Calculated properties

Task: estimate the r²SCAN+rVV10 result for BiGaO2S (P4mm).
Answer: volume 16.0 A^3/atom

Q: What does LDA give for Sr2MgAu (R3m)?
A: The volume is 34.3 A^3/atom.

Q: What does BLYP+U give for Be3ZnS3Se (P3m1)?
A: The volume is 17.3 A^3/atom.

Q: What does PBEsol give for Ta6C5 (C2/m) (-1% biaxial strain in the (001) plane)?
A: The volume is 11.6 A^3/atom.

Task: estimate the rev-vdW-DF2 result for r-BN (R3m).
Answer: volume 8.9 A^3/atom
As measured, BN (F-43m) has a volume of 5.91 Å³/atom (diffraction).

Q: What does r2SCAN give for Ca2Zn2SeTe3 (Cm)?
A: The volume is 29.9 A^3/atom.

Task: estimate the EAM (force field) result for WMo (C2/m).
Answer: volume 15.9 A^3/atom

Task: estimate the Stillinger-Weber (force field) result for HgTe (F-43m) (-1.5% uniaxial strain along [110]).
Answer: volume 33.5 A^3/atom
Experiment gives unstrained HgTe (F-43m) a volume of 33.70 Å³/atom (diffraction).